Calculated properties

Q: What does rev-vdW-DF2 give for RbMnAs [P4/nmm] (remark: doubtful: this method may have relaxed the cell to another structure than the given one)?
A: The volume is 31 Å³/atom.
Experiment gives it a volume of 26.02 Å³/atom (diffraction).

Q: What does r2SCAN-L give for CeNi2P2 [I4/mmm] ((100) plane strained biaxially by +1.6%) (remark: doubtful: the average over energy may be far from the value at the Fermi level itself, and can even change the other way)?
A: The density of states within about 0.2 eV of the Fermi level is 1.238 states/eV per atom.

Task: estimate the DFT-PBEsol result for Fe3As [Pm-3m].
Answer: density of states within about 0.2 eV of the Fermi level 1.469 states/eV per atom, mean Fermi velocity 2.063 10⁵ m/s, spin polarisation near the Fermi level -28.00 %, shear modulus (Hill average) 18.81 GPa, Young's modulus (Hill average) 50.86 GPa and elastic constant C11 63.92 GPa

Q: What does HSE12 give for K2BaMnV2O8 [P-3m1] ((11-20) plane strained biaxially by -1%)?
A: The net moment is 0.4 μB/atom.